Computed values

r²SCAN+rVV10 gives bismuth sulfide bromide (P3m1) a volume per atom of 29.8 Å³ per atom. Experimentally, BiSBr (Pnma) has a volume of 26.00 Å³/atom (diffraction). DFT-PBEsol gives GaInLi2Se4 (I-4) (at 1.5 GPa) (remark: without LO-TO splitting) an ω_max(Γ) of 391 1/cm.